compound & symmetry & case & functional & result & experiment \\
\hline
half-Heusler TiPtGe & - & - & GW (G0W0 from PBEsol) & computed E$_{g}$ (direct) 2.206 eV & - \\
NaHg2 & P6/mmm & - & PET-OMAD-S (machine-learned potential) & atomic volume 23.3 Å³ per atom & volume = 23.58 Å³/atom (diffraction) \\
Al$_{2}$PAs & P$\bar{4}$m2, #115 & biaxial ε$_{∥}$ = +3%, (001) plane & DFT (PBEsol) & Hill-averaged shear modulus G$_{H}$ 41.74 GPa; Young's modulus (Voigt–Reuss–Hill average) 104.5 GPa; elastic modulus C$_{11}$ 131.5 GPa; elastic modulus C$_{12}$ 29.56 GPa; elastic modulus C$_{13}$ 53.98 GPa & - \\
InGaP2 & R-3m & - & MACE-MPA-0 (machine-learned potential) & formation energy per atom -0.03 eV per atom & - \\